Within r²SCAN+U, Cu3 Nb7 Pb4 [Immm, orthorhombic] is found to have a mean atomic volume of 20.6 Å^3/atom.
Within r²SCAN+U, Cl4 K2 Ti1 [C2/c, monoclinic] is found to have a mean atomic volume of 27.9 Å^3/atom.
Within r²SCAN, MoAl3 [Immm] is found to have a mean atomic volume of 15.0 Å^3/atom. When MoAl3 (Cm) is measured, the volume is 15.11 Å³/atom (diffraction).
Within r²SCAN+rVV10, In2 Mg1 Sb4 Sn1 [I4̄2m, tetragonal] is found to have a mean atomic volume of 34.5 Å^3/atom.
Cs8 I8 O48 Sn7 Te1 [C2, monoclinic] was studied in r²SCAN, where its mean atomic volume equals 18.6 Å^3/atom.
Within r²SCAN+rVV10, Ga3 Na3 Se8 Si1 [P4/nbm, tetragonal] is found to have a mean atomic volume of 24.2 Å^3/atom.
Within r²SCAN, NpNbC2 [R-3m] is found to have a mean atomic volume of 13.1 Å^3/atom.
Within r²SCAN+rVV10, Al2 Mg1 Se4 [Pc, monoclinic] is found to have a mean atomic volume of 25.1 Å^3/atom.
Cs3 Pd2 [R3̄, rhombohedral] was studied in r²SCAN, where its mean atomic volume equals 44.2 Å^3/atom.
Ca2TaN3 [Cmc21] was studied in r²SCAN, where its mean atomic volume equals 16.2 Å^3/atom.
Within r²SCAN+rVV10, Ge1 Si8 [P2₁, monoclinic] is found to have a mean atomic volume of 20.5 Å^3/atom.
Within HSE, lanthanum yttrium oxide (LaYO₃) [R3̄, rhombohedral] is found to have a mean atomic volume of 16.5 Å^3/atom.